r2SCAN run on Nb4Zr3HfN8 (P-6m2) finished: crystallographic density Dx = 8.634 g/cc, mean NN distance = 2.228 Å, lattice parameter along the a axis = 6.115 Å, lattice parameter c = 5.559 Å, average distance from Hf to its 6 nearest neighbors = 2.266 Å, average distance from Zr to its 6 nearest neighbors = 2.284 Å
LDA run on ordered Al0.5Ga0.5Cl3 (C2), sheet, 2-layer (remark: doubtful) finished: electron effective mass = 1.05 m_0
PBEsol run on AlCuAg (Imm2), V_Al^{0}, relative to the pure elements, supercell of 27 atoms finished: formation energy E_f = 1.32 eV
AM05 run on FeMnTe2 (P-3m1) finished: magnetization M = 1.21 μB per atom
PET-OMat-S (machine-learned potential) run on NiCo3Si8 (Cmmm), Ni_Co^{0} (site 1 of 2), relative to the pure elements, supercell of 24 atoms finished: formation energy E_f = 0.15 eV
PBEsol run on ordered TiGe0.25Si1.75 (C2), Ge_Si^{0} (site 4 of 5), relative to the pure elements, supercell of 24 atoms finished: formation energy E_f = 0.34 eV
LDA run on zinc-blende BP (F-43m) finished: atomic volume = 11.3 A^3/atom [observed: volume 11.68 Å³/atom (diffraction)]
optB88-vdW run on MoNbTe4 (P-6m2), Te_i^{0}, 24 atoms/cell finished: average DOS within approximately ±0.4 eV of the Fermi level = 0.359 states/eV per atom
PBEsol run on Al2InP3 (P3m1) finished: formation energy per atom = -0.43 eV atom⁻¹
PBEsol run on MgNiH2 (P4/mmm), under +1% of biaxial strain in the (001) plane (on the ordered crystal's own axes) finished: lattice parameter along the a axis = 3.285 Å, lattice parameter c = 3.123 Å
PBEsol run on InSc2BN4 (Cm), (010) surface, 8.6 Å film (remark: doubtful: the cells may differ in a second way, such as a distortion that only some of them made, so their differences needn't come from the stated change) finished: valence band maximum below the vacuum level = 4.04 eV
PBEsol run on Lu4S5O (C2), (100) surface plane, 14.7 Å thick film finished: specific surface energy = 0.69 J/m^2
HSE06 run on Ti2SrBaO6 (Amm2) finished: computed widest gap in the density of states around EF = 3.325 eV, computed occupied-unoccupied gap = 3.325 eV [observed: Ba0.5Sr0.5TiO3 (alloy, Pm-3m): optical gap 3.05 eV (film, spin-coated at 5500 rpm on Si, annealed at 850 C, Tauc plot from reflectance)]
rSCAN run on D022 Al3Ta, (100) surface plane, 9.7 Å thick film (remark: doubtful: it includes the strain energy of another functional's geometry) finished: specific surface energy = 2.10 J/m^2
HSE06 run on ordered Hf0.5Ti0.5O2 (P21/m), N_O (next to 1 Ti), sublattice concentration 1/32 finished: computed occupied-unoccupied gap = 2.417 eV, net spin magnetisation per cell = 1 Bohr magnetons, highest spin magnetic moment among all atomic sites = 0.555 Bohr magnetons
HSE06@PBE run on rhombohedral CsGeCl3, (11-20) surface plane, 3.9 Å thick film finished: valence band maximum below the vacuum level = 6.31 eV